Computed values

* cubic perovskite RbZnF3 (Pm-3m): LDA+U volume 12.6 Å³/atom; vs experiment: RbZnF3 (P63/mmc): volume = 14.50 Å³/atom (diffraction)